Computed values

Formula	Space group	Functional	Volume [Å³ per atom]	experimental value
ordered Na0.5Li0.5OsO3	P-62c, hexagonal	r²SCAN	12	-
Cr2O3F	Pc, monoclinic	r²SCAN+U	10	-
ordered K0.75Na0.25NO3	R3, rhombohedral	r²SCANh	15	-
LiOsSi	P4/nmm, tetragonal	r²SCAN	17	-
MnCoGeSi	P2_1, monoclinic	r²SCAN	12	-
SrI2	P63/m	r²SCAN+rVV10	50	SrI2 (Pbca): volume = 41.45 Å³/atom (diffraction)
Ti2Si	I4/mcm, tetragonal	PBE	16	-
Rb3PSe4	I-43m	r²SCAN+rVV10	34	-